First-principles data

Crystal & Space group & System & Functional & Remark & Result & lab value \\
\hline
cubic barium fluoride & - & - & PBE0 & - & volume 20 Å³/atom & volume 19.86 Å³/atom (diffraction) \\
Zr$_2$Al & Fddd, No. 70 & - & r2SCAN meta-GGA & - & energy of formation -0.3 eV/atom & - \\
Li2MnHfF8 & I-4 & - & r2SCAN+U & the magnetic order is undecided & net moment 0.4 μB/atom & - \\
SmBi3 & Im-3m & - & r2SCAN+rVV10 & - & energy of formation -0.4 eV/atom & - \\
RbSbF6 & C2/m & - & DFT (PBE) & - & energy of formation -2.5 eV/atom & - \\
Au$_4$P$_2$S$_6$ & C2, No. 5 & - & optB86b-vdW & - & density 6.86 g/cm³; energy above competing phases 43 meV/atom & - \\
Cr3SiN & Cmcm & - & r2SCAN meta-GGA & - & largest atomic moment 2.07 μB; magnetisation 0.00 T; size of the spin polarisation at Fermi level 0.0 % & - \\
RbNaPb2Se3 & P-1 & - & DFT (PBEsol) & - & volume 31 Å³/atom & - \\
rhombohedral perovskite cesium germanium bromide & - & - & r2SCAN+rVV10 & - & energy to give off solid Br 1.04 eV per Br atom; mass that the first step gives off as Br 35.9 % & - \\
UIrO6 & R-3 & - & r2SCAN meta-GGA & - & largest atomic moment 0.89 μB; magnetisation 0.00 T; size of the spin polarisation at Fermi level 0.0 %; lead of parallel spins over the best other order -127 meV per magnetic atom & - \\
cesium tetrafluoroborate & P4$_2$/nmc, No. 137 & - & r2SCAN meta-GGA & - & density 3.31 g/cm³; energy above competing phases -230 meV/atom; cohesive energy 4.95 eV/atom & CsBF4 (barite type, Pnma): density 3.305 g/cm³ \\
CsCoFeO$_4$ & P6$_3$, No. 173 & - & r2SCAN+U & - & density 4.05 g/cm³; energy above competing phases 42 meV/atom & - \\
TiMoAl & P6$_3$/mmc, No. 194 & - & r2SCAN meta-GGA & - & density 6.08 g/cm³; energy above competing phases 62 meV/atom; cohesive energy 4.93 eV/atom; states at Fermi level 0.53 per eV per atom & - \\
Li$_2$CuN & P6/mmm, No. 191 & - & r2SCAN+rVV10 & - & energy of formation -0.3 eV/atom & - \\
Ba$_4$CdZnP$_4$ & P2$_1$, No. 4 & - & a fit to the RPA's screening (on r2SCAN's bands) & - & inverse range of the screening 1.19 Å⁻¹ & - \\
Ba$_2$MnUO$_6$ & Fm$\bar{3}$m, No. 225 & - & r2SCAN+U & - & calculated least direct gap 0.85 eV & - \\
Fe$_2$NBr$_2$ & I4/mmm, No. 139 & - & r2SCAN+rVV10 & - & net moment 0.0 μB/atom & - \\
Er$_2$NiSb$_2$ & R3m, No. 160 & pH: 7 & a Pourbaix diagram (r2SCAN, with tabulated energies of ions and oxides) & - & driving force to decompose in water at pH 7 and 1.23 V 5.28 eV per atom; share of its atoms other than O and H that dissolve or leave as gas at pH 7 and 1.23 V 20 %; volume of the solids with oxygen that it turns into at pH 7 and 1.23 V, over its own 1.2 & - \\
AgRuF$_6$ & R$\bar{3}$, No. 148 & - & DFT (PBE) & - & largest atomic moment 1.53 μB; magnetisation 0.00 T; lead of parallel spins over the best other order -3 meV per magnetic atom & - \\
silver selenide & R$\bar{3}$, No. 148 & - & r2SCAN meta-GGA & - & density 5.72 g/cm³; energy above competing phases 80 meV/atom; cohesive energy 2.81 eV/atom & Ag2Se (P212121): cohesive energy 2.91 eV per atom (heats of formation); Ag2Se (orthorhombic, P212121): density 8.2 g/cm³ \\
mercury titanate & R3c, No. 161 & - & r2SCAN meta-GGA & - & energy of formation -2.1 eV/atom & - \\
Li$_3$Ni$_3$CoO$_8$ & R$\bar{3}$m, No. 166 & - & r2SCAN meta-GGA & - & energy of formation -1.5 eV/atom & - \\
CoMnSe2 & Pc & - & r2SCAN+rVV10 & - & energy of formation -0.5 eV/atom & - \\
HgAu$_2$O$_2$ & P4$_1$2$_1$2, No. 92 & - & r2SCAN+rVV10 & - & bulk modulus 69 GPa & - \\